Calculated properties

Compound	Symmetry	Case	experimental value	Theory	Remark	Result
Cs$_2$AgCl	R3m	-	-	r2SCAN	-	hole effective mass (harmonic mean over directions) 1.923 m_e
Ta$_3$NbW$_2$	P4/mmm	-	-	MS-PBEl	-	electronic density of states near the Fermi level (within about 0.2 eV) 0.938 states/eV per atom
MgLiCuSnS$_4$	I-4	+2% equibiaxial strain in (001)	-	r2SCAN	-	mean atomic volume 21.6 Å³ per atom
GaAlB$_3$N$_5$	R3m	-	-	r2SCAN	-	electron effective mass 0.44 m_e
MgHg$_3$SeTe$_3$	Amm2	-	-	optPBE-vdW	-	E$_{form}$ -0.28 eV/atom
CaPtGe	Imm2	-	-	r2SCAN	without LO-TO splitting	ω$_{max}$(Γ) 236 cm-1
Nb4N5	I4/m	-	volume = 11.28 Å³/atom (diffraction)	HSE06	-	mean atomic volume 11.0 Å³ per atom
K$_3$H$_2$F	P-3m1	-	-	vdW-DF-cx	-	bulk modulus 18 GPa
TiSnS$_3$Se	C2/m	-	-	HSE06	-	mean atomic volume 22.6 Å³ per atom
NbW$_5$Mo$_2$	I4/mmm	-	-	PET-OMAD-S (machine-learned potential)	-	lowest optical phonon frequency at Γ (imaginary shown as negative) 123.1 cm-1
Ru$_2$Si	Fm-3m	at 8 GPa	-	r2SCAN	-	mean atomic volume 14.1 Å³ per atom
WMoSn	I4/mmm	+0.5% equibiaxial strain in (001)	-	PBEsol	-	electronic density of states near the Fermi level (within about 0.2 eV) 0.350 states/eV per atom; strain energy 0.950 meV atom⁻¹; mean in-plane stress σ$_∥$ (positive = tensile) 1.618 GPa